DFT results

| Compound | Symmetry | System | experiment | Functional | Remark | Result |
|---|---|---|---|---|---|---|
| tetragonal FeCs2BrF6 | I4/mmm, No. 139 | collinear AFM, moments changing sign from one (101) plane to the next | - | r²SCAN | doubtful: the cells may differ in a second way, such as a distortion that only some of them made, so their differences needn't come from the stated change | V/N 19.6 Å3/atom |
| monoclinic BiMn2Na3O6 | C2, No. 5 | - | - | WC | - | largest local magnetic moment (spin contribution) 3.465 μB |
| CrBO4 | I-4 | - | - | PBEsol | - | largest local magnetic moment (spin contribution) 0.937 μB |
| orthorhombic Al3Ti5 | Cmmm, No. 65 | - | - | PBEsol | - | bulk elastic modulus 118 GPa |
| cubic lithium arsenate (Li3AsO4) | P-43n, No. 218 | under biaxial strain of +3% in the (001) plane, other dimensions fixed | - | LAK | - | median photon energy of the optical transitions 11.17 eV |
| triclinic Hg2Ag3CuSi2S8 | P1, No. 1 | - | - | evGW0@r2SCAN | - | calculated VBM–CBM gap 1.34 eV |
| orthorhombic Sn4PdRhBa2 | Amm2, No. 38 | pressurized to 3 GPa | - | WC | - | N(E) within ~0.2 eV of E_F 0.442 states/eV per atom |
| triclinic ordered AlTeBr0.25Cl0.25I0.5 | P1, No. 1 | - | - | vdW-DF2 | - | hole conductivity effective mass (directional harmonic mean) 0.752 m_0 |
| rhombohedral Mo3Nb3SiGe | R3, No. 146 | - | - | PBEsol | without LO-TO splitting | highest optical phonon frequency at Γ 310 1/cm |
| TiTa4Re5 | P4/mmm | - | - | HSE06 | - | calculated VBM–CBM gap 0.00 eV |
| rhombohedral InAuSTe | R3m, No. 160 | - | - | PET-OMat-S (machine-learned potential) | - | ΔH_f -0.23 eV atom⁻¹ |
| cubic HfCu | Pm-3m, No. 221 | - | - | MACE-MPA-0 (machine-learned potential) | without LO-TO splitting | highest optical phonon frequency at Γ 119 1/cm |
| tetragonal AlCd4Hf5 | P4/mmm, No. 123 | +1% (001) biaxial strain | - | r2SCAN+SOC | - | N(E) within ~0.2 eV of E_F 0.847 states/eV per atom |
| trigonal Zn4Hg2SeTe5 | P3m1, No. 156 | - | - | HSE12s | - | calculated lowest direct bandgap 0.678 eV |
| tetragonal Al4Ni3Ru | P4/mmm, No. 123 | - | - | HSE06 | - | calculated VBM–CBM gap 0.00 eV |
| alpha-zinc phosphide | - | -2.4% axial strain in the [001] direction | unstrained Zn3P2 (tetragonal, P42/nmc): band gap = 1.5 eV (direct) | PBE0@PBE | - | calculated lowest direct bandgap 1.509 eV |
| orthorhombic ordered InAs0.375Sb0.625 | C222, No. 21 | -2.4% axial strain in the [100] direction | - | OFR2 | - | calculated VBM–CBM gap 0.00 eV |
| InAl2B5N8 | P3m1 | - | - | rVV10 | - | N(E) within ~0.4 eV of E_F 0.198 states/eV per atom |
| IrRu8 | I4/mmm | - | - | GAM | - | N(E) within ~0.2 eV of E_F 1.137 states/eV per atom |
| trigonal Pb2FeC6As6 | P-31m, No. 162 | - | - | LDA | - | N(E) within ~0.4 eV of E_F 0.483 states/eV per atom |
| monoclinic Mg6S5Se | C2/m, No. 12 | - | - | vdW-DF2 | - | Debye temperature Θ_D from the average sound velocity 502.5 K |
| cubic Pt3Mo | Pm-3m, No. 221 | +1.5% (001) biaxial strain | - | PBEsol | - | N(E) within ~0.2 eV of E_F 1.105 states/eV per atom; spin polarization ratio near the Fermi energy 19.56 %; largest local magnetic moment (spin contribution) 1.253 μB; E(ε) − E(0) 6.816 meV per atom; average in-plane stress (tensile positive) 4.924 GPa |
| rhombohedral Bi2Ba3 | R-3c, No. 167 | - | - | PBEsol | - | shear modulus (VRH average) 5.73 GPa; Young's modulus (Voigt–Reuss–Hill average) 15.78 GPa; single-crystal elastic constant C11 32.73 GPa; single-crystal elastic constant C12 21.40 GPa; single-crystal elastic constant C13 17.35 GPa |
| trigonal cadmium sulfide (CdS) | P3121, No. 152 | - | CdS (F-43m): volume = 24.81 Å³/atom (diffraction) | PET-MAD-S 1.6 (machine-learned potential) | - | V/N 22.2 Å3/atom |
| Cs2FeF6 | P-3m1 | no spin | - | r²SCAN | doubtful: it includes the strain energy of another functional's geometry | ΔE relative to the FM-initialized calculation 1480 meV per Fe atom |
| Ti3MoRu3Co | P4mm | +1% biaxial strain in the (100) plane | - | HSEsol | - | calculated VBM–CBM gap 0.00 eV |
| trigonal CuLiNaF6 | P-31m, No. 162 | - | - | PBEsol+DMFT | - | long-time d-shell moment in the paramagnet (maximum over sites) 0.900 μB; instantaneous d-shell moment (maximum over sites) 0.949 μB; quasiparticle mass enhancement factor m*/m_b 1.000 |
| tetragonal PbPd2Sc2 | P4/mbm, No. 127 | -1.5% (110) biaxial strain | - | r²SCAN | - | length of lattice vector a 7.660 Å; lattice parameter c 3.270 Å; ρ_calc 8.830 g/cm3; average nearest-neighbor distance ⟨d_NN⟩ 2.806 Å; smallest first-neighbour distance of lead 2.990 Å; largest Pb–ligand distance in the first coordination shell 3.319 Å |
| cubic RuMg2H6 | Fm-3m, No. 225 | - | - | HSE06 | - | calculated lowest direct bandgap 4.567 eV |
| hexagonal GaNiZr4N2 | P-6m2, No. 187 | - | - | r²SCAN | - | length of lattice vector a 3.261 Å; lattice parameter c 13.44 Å; ρ_calc 6.995 g/cm3; average nearest-neighbor distance ⟨d_NN⟩ 2.409 Å; smallest first-neighbour distance of nickel 2.680 Å; largest Ni–ligand distance in the first coordination shell 2.680 Å |
| orthorhombic Cu6Co | Fmmm, No. 69 | - | - | PBEsol | - | N(E) within ~0.2 eV of E_F 0.529 states/eV per atom; spin polarization ratio near the Fermi energy -39.44 %; largest local magnetic moment (spin contribution) 1.569 μB |
| trigonal In2Cu2AgNi | P3m1, No. 156 | - | - | HSEsol | - | V/N 15.0 Å3/atom |